First-principles data

stishovite (silicon(IV) oxide), (100) surface plane, 16.9 Å thick layer
functional: GGA-PBE
valence band maximum below the vacuum level: 8.51 eV
experiment: SiO2 (amorphous): ionisation energy = 9.4 eV

NiCoBa₂O₅ in P4/mmm, No. 123
functional: WC
total magnetic moment per atom: 0.48 μ_B/atom

Si3Ge3N8 in Pm, Bi substituting for Si (site 3 of 3), 1 in 6
functional: MS2
remark: doubtful
total spin moment ms of the cell: 0.500 μB
largest local magnetic moment (spin contribution): 0.106 μB

Zn₃S₂Se in P3m1, No. 156, In_{Zn} (site 6 of 6), 1-in-18 replacement
functional: rSCAN
remark: doubtful: it includes the strain energy of another functional's geometry
substitution energy: 1.98 eV

Zn₂SSe in P6₃mc, No. 186, (101̄0) surface plane, 10.3 Å thick layer
functional: HSEsol
valence band maximum below the vacuum level: 6.27 eV

α-LiAlO2 in R-3m
functional: GGA-PBE
Hill shear modulus: 98.96 GPa
Young's modulus E in the Hill approximation: 240.7 GPa
elastic constant C11: 393.9 GPa
elastic constant C12: 86.29 GPa
elastic constant C13: 26.59 GPa
elastic constant C33: 251.7 GPa

GeSi4 in R3m
functional: r²SCAN
calculated largest energy gap near the Fermi level: 0.747 eV
calculated highest occupied to lowest unoccupied eigenvalue gap: 0.747 eV
experiment: Si0.8Ge0.2 (alloy, amorphous): optical gap = 1.62 eV (film, hydrogenated (a-Si1-xGex:H), glow discharge)

BaWO4 in C2/c, Cl substituting for O, 1 in 16
functional: r²SCAN
substitution energy: 3.16 eV

PdPtGe₂ in Pmc2₁, No. 26
functional: PET-OMat-S (machine-learned potential)
mean atomic volume: 16.7 Å³/atom

HfCo₂Si₂ in I4/mmm, No. 139, (100) surface plane, 7.4 Å thick layer
functional: LDA
calculated band gap: 0.00 eV

CoNi in R-3m, (11-20) surface, 6.1 Å film
functional: PET-OMat-S (machine-learned potential)
surface energy: 2.45 J/m²

SnGeO4 in P21/c, (001) surface, 4.9 Å film
functional: GGA-PBEsol
valence band maximum below the vacuum level: 7.39 eV

Sn₂Ge₂S₄TeSe₃, freestanding sheet
functional: rev-vdW-DF2
remark: doubtful
work function: 5.80 eV

TiGeSi in Imm2, No. 44, (010) surface plane, 3.5 Å thick layer
functional: vdW-DF-C09
remark: doubtful: it includes the strain energy of another functional's geometry
surface energy: 1.63 J/m²

LiBiI4 in Imma
functional: GGA-PBEsol
formation enthalpy: -1.04 eV atom⁻¹

Ta₄PtPdS₄Se₈, freestanding sheet
functional: r2SCAN+rVV10
remark: doubtful: it includes the strain energy of another functional's geometry
mixing enthalpy ΔH_mix with respect to PdTa₂S₂Se₄ and PtTa₂S₂Se₄ in the same 2D structure: -0.668 meV/atom

Ni₃Pd₂ in C2/m, No. 12
functional: EAM (force field)
B0: 150 GPa

W (wolfram), (110) surface plane, 13.4 Å thick layer
functional: PW91
remark: doubtful: it includes the strain energy of another functional's geometry
surface energy: 3.12 J/m²
experiment: W (Im-3m): mean surface energy = 2.9 J/m² (crystal-vapor)

PtS₂ (platinum disulphide), freestanding sheet
functional: HSE06@PBE
valence band maximum below the vacuum level: 6.95 eV

IrTaSi₂ in Pmn2₁, No. 31, (100) surface plane, 8.3 Å thick layer
functional: GGA-PBE
DOS near EF (about ±0.2 eV): 0.567 states/eV per atom

wurtzite aluminium antimonide
functional: MACE-MPA-0 (machine-learned potential)
mean atomic volume: 29.9 Å³/atom
experiment: AlSb (F-43m): volume = 28.86 Å³/atom (diffraction)

NiAl (nickel monoaluminide) in R3̄m, No. 166, (112̄0) surface plane, 6.8 Å thick layer
functional: PET-OMat-S (machine-learned potential)
surface energy: 1.63 J/m²

C49 titanium disilicide, (001) surface plane, 8.8 Å thick layer
functional: PET-OMat-S (machine-learned potential)
surface energy: 1.65 J/m²

monoclinic indium(II) selenide, freestanding sheet, N = 4 layers
functional: PBE+D3
energy of cleavage: 0.46 J/m²